| Crystal | Symmetry | Case | Theory | V/N [Å³/atom] | expt. |
|---|---|---|---|---|---|
| ordered Ge0.5Si2Sn0.5C2 | I-4 | uniaxial [001] strain of -0.75% | PET-OMat-S+D3(BJ) (machine-learned potential) | 13 | - |
| Ge2Si | Imm2 | -4.5% uniaxial strain along [001] | GFN1-xTB (tight binding) | 23 | - |
| AgBa2PO6 | I4/m | - | r2SCAN | 13 | - |
| CaTeF6 | C2/m | - | HSE06 | 20 | - |
| CuLa2Si | Pmm2 | - | PET-OMat-S (machine-learned potential) | 24 | - |
| ordered Hf0.5Zr1.5Ni | P4mm | - | HSE06 | 18 | - |
| Nb4CuGa | I422 | - | PBEsol | 16 | - |
| RhNaSe2 | R-3m | - | r2SCAN-L | 20 | - |
| CoPdPt2Ni4Ge2Si2 | I4mm | - | r2SCAN | 13 | - |
| fluorite CaF2 | - | uniaxial [110] strain of -2% | WC | 13 | unstrained CaF2 (Fm-3m): volume = 13.59 Å³/atom (diffraction) |
| GaAl2N3 | I4/mmm | - | PET-OMat-S (machine-learned potential) | 9 | - |
| B2 CoAl | Pm-3m | +1% biaxial strain in the (111) plane | MS-PBEl | 12 | - |
| TiWSi2 | P4mm | - | HSE06 | 14 | - |
| CuTa | Pmmn | - | r2SCAN | 15 | - |
| ordered Cd0.2Zn0.8S0.6Te0.4 | R3m | (11-20) in-plane biaxial strain of +1.5% | HISS | 25 | - |
| CVMo | P2/m | - | PBEsol | 11 | - |